First-principles data

Calculations on Al2Mo [Cmcm, No. 63] with GGA-PBEsol yield a V/N of 14.9 Å^3/atom.

Calculations on Sc5Te4 [I4/m, No. 87] with GGA-PBEsol yield a D(E) averaged from about 0.4 eV below to about 0.4 eV above EF of 1.048 states/eV per atom.

Calculations on wurtzite-stannite SnHgAg2Se4 with SevenNet-0 (machine-learned potential) yield a formation energy from the elements of -0.26 eV atom⁻¹.

With optB88-vdW, we obtain for PtGe2 [Fm-3m] a V/N of 19.4 Å^3/atom. Experiment gives PtGe2 (Pnnm) a volume of 17.39 Å³/atom (diffraction).